Calculations on a sheet of GeSb2Se2Te2 in R3m (2 layers) with rVV10 yield a cleavage energy Ecl of 0.7 J m-2.

Calculations on a sheet of CoNiBr4 in C2/m (2 ML) with rev-vdW-DF2 yield a work function of 6.0 eV.

With PBEsol, we obtain for a neutral O vacancy (4-fold site) in a sheet of HAlO2 (32-atom host supercell) a calculated maximum gap around the Fermi energy of 2.370 eV and a calculated electronic gap between occupied and empty levels of 2.106 eV.

With HSE06, we obtain for YbO in Fm-3m (remark: 4f levels left out) a calculated band gap of 5.0 eV. Experiment gives YbO (Fm-3m) a band gap of 0.25 eV (film, optical absorption).

Calculations on Pd2PtCo3O6 in C2/m with PBE (remark: doubtful: it includes the strain energy of another functional's geometry) yield a formation energy of -0.8 eV per atom.

With PBEsol, we obtain for P-site Si in BaZrP2O8 in P-3m1 (1 out of 6) a net spin magnetisation per cell of 1 μ_B and a maximum local spin moment of 0.316 μ_B.

With EAM (force field), we obtain for the (111) surface of CuAu3 in Pm-3m (9.2 Å film) a surface formation energy of 1.3 J m-2.

Calculations on a (101) slab of L10 PdPt (slab thickness = 11.2 Å) with r²SCAN+D3(BJ)-ATM yield a work function of 5.5 eV.

With PBE, we obtain for a (11-20) slab of MgZnO2 in R3m (slab thickness = 6.5 Å) an electron affinity χ of 3.6 eV.

With PBEsol, we obtain for the (100) surface of HfNi2Si2 in I4/mmm (3.7 Å film) a surface formation energy of 2.3 J m-2.

Calculations on a (100) film of SnSb (ca. 15 Å thick, outermost tin exchanged for lead) with WC yield an average DOS within approximately ±0.2 eV of the Fermi level of 0.440 states/eV per atom.

With LDA, we obtain for Li2CdSiO4 in C2221 (remark: doubtful) a mh* (harmonic average over directions) of 2.653 m0.

With HSEsol, we obtain for a neutral S vacancy in a sheet of SnS2 (36-atom host supercell) (remark: doubtful) an electron affinity χ of 5.0 eV.

With PBE+D3(BJ), we obtain for a sheet of Pt2Se3Te in P3m1 (1L) a cleavage energy Ecl of 0.8 J m-2.

With r²SCAN+D3(BJ), we obtain for body-centered cubic Tl a volume per atom of 29 A^3/atom. As measured, Tl (Im-3m) has a volume of 29.25 Å³/atom (diffraction).

With MACE-MPA-0 (machine-learned potential), we obtain for a neutral In vacancy in Y2ScInN4 in C2/m (32-atom supercell, referenced to the pure elements) an energy of formation of 2.9 eV.

With PBEsol, we obtain for InAlAsSb in P3m1 a unit-cell edge length a of 4.312 angstrom, a cell parameter along the c axis of 7.075 angstrom, a mass density of 4.933 g/cm3, an average nearest-neighbor distance ⟨dNN⟩ of 2.558 angstrom and a shortest interatomic distance d_min of 2.470 angstrom.

Calculations on a (100) slab of LaPd2Sb2 in P4/nmm (slab thickness = 4.6 Å) with LDA yield an average DOS within approximately ±0.2 eV of the Fermi level of 0.548 states/eV per atom.

Calculations on the (11-20) surface of Tl2VCS in P-6m2 (5.1 Å film) with LDA yield a surface formation energy of 0.8 J m-2.

Calculations on KLiHfN2 in P-4m2 with HSEsol yield a calculated band gap of 2.7 eV.

Calculations on a (100) film of MnP (about 8 Å thick) with LDA yield a work function of 4.9 eV.

With HSE06+D3(BJ), we obtain for theta-Al2O3 in C2/m a calculated band gap of 6.2 eV. Measurements on it find a band gap of 7.4 eV (θ).

With PET-OMat-S (machine-learned potential), we obtain for In5GaP6 in P3m1 a Hill shear modulus of 32.65 GPa, an E_VRH of 82.87 GPa, a C11 of 108.3 GPa, a C12 of 38.05 GPa, a C13 of 31.01 GPa and a C33 of 122.0 GPa.

Calculations on PdPt3SiGe3 in I4mm with PET-OMAD-S (machine-learned potential) yield a bulk modulus of 162 GPa.

With PBE, we obtain for Sn4Se7S in R3m a mass density of 5.293 g/cm3, an average nearest-neighbor distance ⟨dNN⟩ of 2.707 angstrom, a unit-cell edge length a of 7.744 angstrom, a cell parameter along the c axis of 19.20 angstrom, a mean S–neighbor distance (3 nearest neighbors) of 2.632 angstrom and a mean Se–neighbor distance (3 nearest neighbors) of 2.747 angstrom.

Calculations on a (110) slab of chalcopyrite CuGaTe2 (slab thickness = 8.5 Å) with MACE-MPA-0 (machine-learned potential) yield a surface formation energy of 0.3 J m-2.

With PBE, we obtain for a (010) slab of ZrGa2 in Cmmm (slab thickness = 6.5 Å) a work function of 3.9 eV.

With LDA, we obtain for the (110) surface of HfSiO4 in I41/amd (7.0 Å film) an electron affinity χ of 4.2 eV.

With PET-MAD-S 1.6 (machine-learned potential), we obtain for a (110) slab of TiNbRu2 in Fm-3m (slab thickness = 8.8 Å) a surface formation energy of 2.4 J m-2.

Calculations on a (10-10) slab of Mg2PtSi in P63/mmc (slab thickness = 7.4 Å) with PBE (remark: doubtful) yield an average DOS within approximately ±0.2 eV of the Fermi level of 0.436 states/eV per atom.

Calculations on a neutral Se vacancy (next to 1 Bi and 5 Sb) in a sheet of BiSb3Se2Te4 (20-atom host supercell) with revPBE yield an electron affinity χ of 4.1 eV.

With PBE+D3(BJ), we obtain for HfSTe in P63mc a unit-cell edge length a of 3.667 angstrom, a cell parameter along the c axis of 12.93 angstrom, a mass density of 7.454 g/cm3, an average nearest-neighbor distance ⟨dNN⟩ of 2.662 angstrom and a mean interlayer distance of 6.467 angstrom.